TlCu2TaS4 (Ama2), +2.4% biaxial strain in the (001) plane
functional: HSEsol
calculated band-gap energy: 2.73 eV

NiCu₃ (P6̄m2, no. 187)
functional: PBEsol
calculated band-gap energy: 0.00 eV
experimental value: Cu0.75Ni0.25 (alloy, Fm-3m): band gap = 0 eV (metallic, no gap)

Ta₂O₅ (Cmmm, no. 65), initial space group P2/m
functional: PBEsol
calculated band-gap energy: 2.10 eV
experimental value: Ta2O5 (phase not stated): band gap = 4.2 eV (300 K)

WP (P6̄m2, no. 187), uniaxial [112̄0] strain of +1%
functional: PBE
calculated band-gap energy: 0.00 eV
experimental value: unstrained WP (Pnma): band gap = 0 eV (a metal, no gap)

In3GaAs2Sb2 (P-4m2)
functional: PBE
calculated band-gap energy: 0.00 eV

H₂HgSnO₄ (Pmc2₁, no. 26)
functional: HSE06@PBE
calculated band-gap energy: 1.73 eV

alpha-FePO₄
functional: B3LYP
remark: not the ground state
calculated band-gap energy: 3.90 eV

LiBeBi (P4/nmm, no. 129)
functional: HSE06@PBE
calculated band-gap energy: 0.83 eV

Sr2TiNbO6 (Fm-3m), +1.5% uniaxial strain along [110]
functional: PBEsol
calculated band-gap energy: 0.00 eV

In5SbSe2Te7 (P3m1), on the lattice of Bi5SbSe2Te7
functional: r2SCAN+rVV10
calculated band-gap energy: 0.00 eV

CuAlCl₄ (P2/m, no. 10), under uniaxial strain of +2.4% in the [100] direction, other dimensions fixed
functional: PBE+D3(BJ)
calculated band-gap energy: 1.74 eV
experimental value: unstrained CuAlCl4 (P-42c): optical gap = 4.39 eV (powder, diffuse reflectance)

PtTe (R3̄m, no. 166), +2% (0001) biaxial strain
functional: PBEsol
calculated band-gap energy: 0.00 eV
experimental value: unstrained PtTe (R-3m): band gap = 0 eV (a metal, no gap)

Bi₂Te₂S, two-dimensional (2D) nanosheet, both in-plane lattice constants changed by +2%
functional: PBE+D4
calculated band-gap energy: 0.87 eV

GaAl₇P₈ (Pm, no. 6), uniaxial [010] strain of +1%
functional: r2SCAN
calculated band-gap energy: 2.04 eV

ScIn2GaN4 (Cm), -1.5% biaxial strain in the (001) plane
functional: GLLB-SC
calculated band-gap energy: 2.02 eV

Ga₂NBr (P6̄m2, no. 187)
functional: HSE03
calculated band-gap energy: 0.95 eV

CuIn5O8 (F-43m), +0.5% uniaxial strain along [001]
functional: PBEsol
calculated band-gap energy: 0.00 eV

Hf₄Co₇Ge₆ (Im3̄m, no. 229), -1.5% (001) biaxial strain
functional: PBE
calculated band-gap energy: 0.00 eV

SnGeO₂ (Cmc2₁, no. 36)
functional: HSE06
calculated band-gap energy: 2.22 eV

Al2B2N3Sb (Cm)
functional: r2SCAN
calculated band-gap energy: 0.00 eV

dhcp Co
functional: vdW-DF-cx
calculated band-gap energy: 0.00 eV
experimental value: Co (phase not stated): band gap = 0 eV (a metal, no gap)

GaAlPSb (Pmm2), on the lattice of GaAlAsSb
functional: HSEsol
remark: doubtful: the step to a band edge, which was taken from another method's bands, may not hold here
calculated band-gap energy: 0.81 eV

ilmenite-type NaNbO₃, under uniaxial strain of +2% in the [112̄0] direction, other dimensions fixed
functional: vdW-DF-C09
calculated band-gap energy: 3.87 eV
experimental value: unstrained NaNbO3 (Pbcm): band gap = 3.48 eV

wurtzite BP (P63mc)
functional: GW (G0W0 from LDA)
calculated band-gap energy: 1.81 eV
experimental value: BP (F-43m): band gap = 2.1 eV (indirect)